With GGA-PBEsol, we obtain for NiGe in Pm-3m a volume of 12.6 A^3/atom. In the lab, NiGe (Pnma) shows a volume of 13.40 Å³/atom (diffraction).

Calculations on wolframite-type GaTaO4 (uniaxial strain ε = +1% along [100]) with GGA-PBEsol yield a volume of 10.6 A^3/atom.

Calculations on trigonal ordered Mg0.5Cd0.5S0.5Se0.5 in P3m1, no. 156 (biaxial ε∥ = +2%, (0001) plane) with AM05 yield a volume of 26.2 A^3/atom.

Calculations on rhombohedral Sb2S2Se in R-3m, no. 166 (biaxial ε∥ = -2.25%, (0001) plane) with r2SCAN+D3(BJ) yield a volume of 24.6 A^3/atom.